Simulation summary

When cubic Ba2PrSbO6 [Fm-3m] (+2.4% equibiaxial strain in (110), other strain components zero) is calculated with GGA-PBEsol, the DOS spin polarization near E_F is 100 %, the maximum site-projected spin moment is 1.808 μB, the strain-induced change in total energy is 15.31 meV atom⁻¹ and the mean biaxial stress (tension positive) is 6.434 GPa.

When BTaO4 [I41/amd] is calculated with GGA-PBE, the ΔE_f is -2.69 eV atom⁻¹.

We ran GGA-PBE on tetragonal AlBN2 [P-4m2] (under biaxial strain of -2% in the (100) plane) and found that its static k value is 10.2.

When SrPbTi2O6 [P4/mmm] (+1.2% biaxial strain in the (001) plane) is calculated with RPBE, the conduction-band effective mass is 0.67 m_0.

We ran EAM (force field) on orthorhombic Fe4Co3Pd [Cmmm] and found that its lowest Γ-point phonon frequency excluding acoustic modes (imaginary reported as negative) is 120.0 cm^-1.

We ran PET-OMat-S (machine-learned potential) on tetragonal HgBe4Te5 [I-4] and found that its lowest Γ-point phonon frequency excluding acoustic modes (imaginary reported as negative) is 56.77 cm^-1.

When trigonal BaSb2O6 [P-31m] is calculated with GGA-PBEsol (remark: doubtful), the harmonic average of the effective mass of holes over crystal directions is 2.610 m_0.

When HfTiVN3 [P-3m1] (P-3m1 order with 33% unlike pairs) is calculated with WC (remark: doubtful: it includes the strain energy of another functional's geometry), the energy per atom referenced to the P3m1 atomic arrangement is 1.015 meV atom⁻¹.

When a two-dimensional (2D) nanosheet of PbO is calculated with WC, the E_vac − E_VBM is 4.83 eV.

We ran GGA-PBEsol on orthorhombic Fe2Pt3AuNi2 [Pmm2] and found that its magnetization M is 1.11 Bohr magnetons per atom.

We ran GGA-PBEsol on a two-dimensional (2D) nanosheet of Ge2SbScSe5 (ε_biax = -1% in plane) and found that its strain-induced change in total energy is 1.790 meV atom⁻¹ and its average in-plane stress σ_2D (+ tensile, − compressive) is -1.798 N/m.

We ran LDA on cubic Ti3NbC4 [P-43m] (uniaxially strained by +1% along [110]) and found that its density is 4.608 g cm⁻³, its ⟨d_NN⟩ is 2.023 Å, its shortest Ti–neighbor distance in the first coordination shell is 2.021 Å, its largest Ti–ligand distance in the first coordination shell is 2.025 Å and its average transverse strain is -0.385 %.

When cubic TbAg2Ga [Fm-3m] is calculated with GGA-PBEsol, the cell volume per atom is 19.1 Å^3/atom.

We ran PET-OMAD-S+D3(BJ) (machine-learned potential) on monoclinic CuAlCl4 [P2/m] and found that its cell volume per atom is 19.3 Å^3/atom. Experimentally, CuAlCl4 (Pna21) has a volume of 25.06 Å³/atom (293 K, diffraction).

We ran SevenNet-l3i5 (machine-learned potential) on monoclinic Sr3Si2P4 [C2/c] and found that its lowest Γ-point phonon frequency excluding acoustic modes (imaginary reported as negative) is 59.06 cm^-1.

We ran PET-MAD-S 1.6 (machine-learned potential) on LaIrIn5 [P4/mmm] (+1.6% biaxial strain in the (001) plane) and found that its strain-induced change in total energy is 3.999 meV atom⁻¹ and its mean biaxial stress (tension positive) is 1.637 GPa.

When cubic V6Cu6B [Fd-3m] is calculated with GGA-PBE, the calculated E_CBM − E_VBM over the mesh k-points only (may exceed the true E_g, taken as 0 if below 0.1 eV) is 0.00 eV.

When hexagonal Si3Sb4 [P63] is calculated with GGA-PBE, the DOS within ~0.4 eV of E_F is 0.198 states/eV per atom and the total energy with respect to the P63/m structure is -24.80 meV atom⁻¹.

We ran r²SCAN on orthorhombic Sc2InY2N5 [Immm] and found that its cell volume per atom is 13.0 Å^3/atom.

When Mn2Os5B4 [Pbam] is calculated with GGA-PBE, the maximum site-projected spin moment is 3.500 μB.

When monoclinic Pb8SeTe7 [C2/m] (uniaxially strained by -1.6% along [010]) is calculated with PET-MAD-S 1.6 (machine-learned potential), the cell volume per atom is 34.3 Å^3/atom.

When Be [P63/mmc] (+1.6% biaxial strain in the (0001) plane) is calculated with GGA-PBE, the cell volume per atom is 8.1 Å^3/atom. When unstrained Be (P63/mmc) is measured, the volume is 8.11 Å³/atom (diffraction).

We ran PBE0@PBE on tetragonal Ba2ZrPbO6 [P4/mmm] (uniaxially strained by -1.5% along [001]) and found that its calculated band gap E_g is 2.70 eV.

We ran GGA-PBE on hexagonal AlSb [P63/mmc] (under 0.5 GPa) and found that its density is 5.222 g cm⁻³, its ⟨d_NN⟩ is 2.872 Å and its shortest interatomic distance involving Al is 2.872 Å. Experiment gives AlSb (cubic, F-43m) at ambient pressure a density of 4.26 g/cm³ (298 K).

When trigonal InAlPSb [P3m1] (-3% equibiaxial strain in (11-20), other strain components zero) is calculated with GGA-PBE, the ⟨d_NN⟩ is 2.520 Å, the shortest Al–neighbor distance in the first coordination shell is 2.462 Å and the largest Al–ligand distance in the first coordination shell is 2.627 Å.

When SiC [P3m1] (+1% uniaxial strain along [0001]) is calculated with GGA-PBEsol, the cell volume per atom is 10.4 Å^3/atom. As measured, unstrained SiC (R3m) has a volume of 10.36 Å³/atom (diffraction).

We ran SevenNet-l3i5+D3(BJ) (machine-learned potential) on CdHgZn2S4 [P3m1] (+2% biaxial strain in the (10-10) plane) and found that its strain-induced change in total energy is 5.157 meV atom⁻¹ and its mean biaxial stress (tension positive) is 1.836 GPa.

When trigonal MoHfP2 [P-3m1] (uniaxially strained by +1.2% along [11-20]) is calculated with r²SCAN, the DOS within ~0.2 eV of E_F is 0.399 states/eV per atom.

When monoclinic TiPt3Si4 [Pm] (under 1.5 GPa) is calculated with GGA-PBE, the lattice constant a is 5.573 Å, the lattice parameter b is 3.558 Å, the c-axis length is 6.200 Å, the density is 10.07 g cm⁻³, the ⟨d_NN⟩ is 2.459 Å and the shortest Pt–neighbor distance in the first coordination shell is 2.416 Å.

We ran GGA-PBEsol on cubic Pt [Fm-3m] and found that its cell volume per atom is 15.0 Å^3/atom. As measured, it has a volume of 15.08 Å³/atom (diffraction).

We ran rev-vdW-DF2 on NiAuAg6In4 [Cm] and found that its DOS within ~0.4 eV of E_F is 0.356 states/eV per atom.

We ran RPBE+U on tetragonal Na3PO4 [I-42m] (remark: doubtful) and found that its harmonic average of the effective mass of holes over crystal directions is 7.206 m_0.